Computed values

formula; symmetry; system; method; remark; result; expt.
Ga3Al2N3P2; R3m; -; DFT (PBEsol); -; electronic density of states near the Fermi level (within about 0.2 eV) 0.080 states/eV per atom; -
Ir4Sb4TeSe3; R3; -; SOGGA; -; formation energy from the elements -0.46 eV/atom; -
GeSi3; P3m1; -1.2% biaxial strain in the (0001) plane; HSE06 hybrid DFT; -; calculated minimum vertical band gap 1.586 eV; -
LaSeO3Cl; P2_1/m; -; DFT (PBEsol); -; volume per atom 23.1 Å³/atom; -
Ba2TiMnSe6; P-3m1; +0.75% biaxial strain in the (0001) plane; HSE06 hybrid DFT; not the ground state; calculated energy band gap 0.00 eV; -
CsK3Cl4; Cmmm; -; DFT (PBEsol); -; "softest optical mode frequency at q = 0 (negative if unstable) 45.81 cm^-1; mean clamped-ion dielectric constant 2.426; direction-averaged n(0) 1.558"; -
Sc2NbZn; P4/mmm; -; PET-MAD-S 1.6 (machine-learned potential); -; softest optical mode frequency at q = 0 (negative if unstable) 121.5 cm^-1; -
SnPt2S4Se2; P3m1; +1.5% uniaxial strain along [1-100]; r2SCAN+D3(BJ); -; average transverse strain -0.639 %; -
Nb6RhNi; Pm-3; -; r2SCAN meta-GGA; -; electron-phonon resistivity at 300 K 76.7 μΩ-cm; -
AlNbO4; P2/c; -; r2SCAN meta-GGA; -; volume per atom 10.0 Å³/atom; -
La4PAsSb2; P2/m; +1% uniaxial strain along [001], other dimensions held; DFT (PBEsol); -; softest optical mode frequency at q = 0 (negative if unstable) 68.15 cm^-1; -
MgVAsO2F8; Cm; on the lattice of MgNbVO2F8; HSE06+D3(BJ); without LO-TO splitting; highest Γ-point phonon frequency 1180 cm^-1; -
AlInGa2N2As2; Pm; -; PET-OMat-S (machine-learned potential); -; formation energy from the elements -0.27 eV/atom; -
Ga2Al5As5P2; R3m; -; HSE06 hybrid DFT; doubtful; average electron effective mass 0.32 m_0; -
MgGaBi; F-43m; -; DFT (PBEsol); -; "G_VRH 8.38 GPa; VRH-averaged elastic modulus E 23.54 GPa; elastic tensor component C11 72.90 GPa; elastic tensor component C12 25.52 GPa; elastic tensor component C44 3.43 GPa"; -
InAl3PSb3; R3m; -; r2SCAN meta-GGA; -; volume per atom 28.5 Å³/atom; -
K2ZrH6; P-62m; -; DFT (PBEsol); -; volume per atom 12.5 Å³/atom; -
SrRuTeO6; P312; -1.6% uniaxial strain along [0001]; MACE-MPA-0+D3(BJ) (machine-learned potential); -; "E_strain 0.892 meV/atom; axial stress under uniaxial loading (tensile positive) -1.242 GPa"; -
RbBrF; I4/mmm; -; HSE06 hybrid DFT; -; "theoretical density 3.696 g/cm³; nearest-neighbor distance averaged over all atoms 2.542 angstrom; unit-cell parameter a 4.088 angstrom; unit cell dimension c 19.83 angstrom; Br-site bond length averaged over the 2 nearest neighbours 2.427 angstrom"; -
beta-Ge3N4; P63/m; -1% biaxial strain in the (10-10) plane; AM05; -; calculated energy band gap 2.32 eV; -
AuS2I; C222_1; -; PET-OMat-S+D3(BJ) (machine-learned potential); -; formation energy from the elements -0.15 eV/atom; -
CsIn3Br4; Cmmm; -; rev-vdW-DF2; -; volume per atom 39.5 Å³/atom; -
Zn2SiGeN4; Pc; -; vdW-DF3-opt1; doubtful: it includes the strain energy of another functional's geometry; formation energy from the elements -0.65 eV/atom; -
Ti2N2S; I4/mmm; -; HSE06 hybrid DFT; -; incompressibility 154 GPa; -
In4Si3GeO14; R-3m; -; MACE-MPA-0 (machine-learned potential); -; formation energy from the elements -2.16 eV/atom; -
Sc6InGa2S3; C2/m; -; MACE-MPA-0 (machine-learned potential); without LO-TO splitting; highest Γ-point phonon frequency 335 cm^-1; -
CdWS4; I4_1/a; -; r2SCAN+SOC; -; calculated energy band gap 0.56 eV; -
AgCuCdSiSe4; I-4; -; DFT-LDA; -; volume per atom 22.9 Å³/atom; -
SrYAu2Zn2; P-3m1; -; rSCAN; -; electronic density of states near the Fermi level (within about 0.2 eV) 0.617 states/eV per atom; -
xenotime YPO4; I4_1/amd; -; r2SCAN meta-GGA; -; calculated minimum vertical band gap 6.789 eV; optical gap 8.55 eV (powder, 7 K, exciton peak in VUV luminescence excitation spectrum)
MgCuAgSiSe4; I-4; -; PET-OMat-S (machine-learned potential); -; "G_VRH 19.37 GPa; VRH-averaged elastic modulus E 51.97 GPa; maximum zone-centre vibrational frequency of the computational cell 388.0 cm^-1; E_mix (ref. MgCu2SiSe4 and MgAg2SiSe4, both I-42m) 4.537 meV/atom; isotropic Poisson ratio (VRH) 0.341; longitudinal wave speed c_L in a polycrystal 4.154 km/s"; -
Ga3In2As4Sb; R3m; -; r2SCAN meta-GGA; -; formation energy from the elements -0.32 eV/atom; -